Calculated properties

cuprite copper(I) oxide, -1.5% (001) biaxial strain | GGA-PBEsol | volume: 13 Å³/atom; vs expt.: unstrained Cu2O (Pn-3m): volume = 12.96 Å³/atom (diffraction)
AIS [R-3m] | DFT-LDA | volume: 19 Å³/atom; vs expt.: volume = 19.76 Å³/atom (diffraction)
nickeline (nickel arsenide) [P63/mmc], P = 2 GPa | GGA-PBEsol | volume: 14 Å³/atom; vs expt.: NiAs (P63/mmc) at ambient pressure: volume = 14.07 Å³/atom (diffraction)
AuGaO2 [R-3m] | PET-OMat-S (machine-learned potential) | volume: 13 Å³/atom
Li [Fm-3m] | GGA-PBE | volume: 20 Å³/atom; vs expt.: volume = 21.35 Å³/atom (diffraction)
TiZr2N3 [I4/mmm] | PW91 | volume: 11 Å³/atom
Al2NP [R3m], -2.4% (0001) biaxial strain | r2SCAN+rVV10 | volume: 14 Å³/atom
CsCl-type LaZn [Pm-3m] | GGA-PBEsol | volume: 25 Å³/atom; vs expt.: volume = 26.37 Å³/atom (diffraction)
RuMo [P-3m1] | DFT-LDA | volume: 14 Å³/atom
rutile ZnF2 [P42/mnm], at 6 GPa | GGA-PBEsol | volume: 11 Å³/atom; vs expt.: ZnF2 (P42/mnm) at ambient pressure: volume = 11.55 Å³/atom (diffraction)
ZrInN2 [P4/mmm], 1:1 superlattice | DFT-LDA | volume: 12 Å³/atom
WMoN [I41md] | GGA-PBEsol | volume: 12 Å³/atom
B2PSb [R3m], +3% (0001) biaxial strain | LAK | volume: 16 Å³/atom
ordered AlAs0.25P0.75 [P-4m2] | PET-MAD-S 1.6 (machine-learned potential) | volume: 21 Å³/atom
fluorite-type copper dialuminide [Fm-3m] | r²SCAN | volume: 16 Å³/atom; vs expt.: CuAl2 (I4/mcm): volume = 14.96 Å³/atom (diffraction)
marcasite-type FeSe2 [Pnnm], -1% uniaxial strain along [001] | DFT-LDA | volume: 15 Å³/atom; vs expt.: unstrained FeSe2 (Pnnm): volume = 16.51 Å³/atom (148 K, diffraction)
rock-salt lead(II) selenide | r2SCAN+rVV10 | volume: 29 Å³/atom; vs expt.: volume = 28.45 Å³/atom (120 K, diffraction)
ordered Ba0.75Sr0.25S [Pm-3m] | PET-OMAD-S (machine-learned potential) | volume: 31 Å³/atom
4H-elemental silver [P63/mmc] | r²SCAN | volume: 17 Å³/atom; vs expt.: volume = 18.04 Å³/atom (diffraction)
Ga [Cmce], +0.5% uniaxial strain along [100] | GGA-PBE | volume: 21 Å³/atom; vs expt.: unstrained Ga (Cmce): volume = 19.59 Å³/atom (diffraction)
antifluorite sodium selenide | DFT-LDA | volume: 25 Å³/atom; vs expt.: volume = 26.31 Å³/atom (diffraction)
ordered HgTe0.75S0.25 [P-43m] | r²SCAN | volume: 33 Å³/atom
zinc-blende boron phosphide, under uniaxial strain of -1.2% in the [111] direction | GGA-PBE | volume: 12 Å³/atom; vs expt.: unstrained BP (F-43m): volume = 11.77 Å³/atom (diffraction)
BaAlSi [P-6m2] | GGA-PBE | volume: 28 Å³/atom
zinc-blende aluminium phosphide, P = 6 GPa | PET-MAD-S 1.6 (machine-learned potential) | volume: 19 Å³/atom
In2GaN3 [P-3m1] | PBE+D3 | volume: 12 Å³/atom
CuAl [P3m1] | GGA-PBE | volume: 14 Å³/atom; vs expt.: CuAl (C2/m): volume = 14.03 Å³/atom (diffraction)
rock-salt LaS [Fm-3m], at 1 GPa | GGA-PBEsol | volume: 24 Å³/atom; vs expt.: LaS (Fm-3m) at ambient pressure: volume = 24.24 Å³/atom (diffraction)
indium oxyfluoride [R-3m] | PET-MAD-S 1.6 (machine-learned potential) | volume: 12 Å³/atom; vs expt.: InOF (Fddd): volume = 12.48 Å³/atom (diffraction)
CsCl-type MgLa, under uniaxial strain of -1% in the [001] direction | r²SCAN | volume: 31 Å³/atom; vs expt.: unstrained MgLa (Pm-3m): volume = 31.17 Å³/atom (diffraction)
hexagonal niobium diboride, under uniaxial strain of -0.5% in the [0001] direction | rev-vdW-DF2 | volume: 9 Å³/atom
α-tin, -2% (001) biaxial strain | r²SCAN | volume: 35 Å³/atom; vs expt.: unstrained Sn (Fd-3m): volume = 34.19 Å³/atom (diffraction)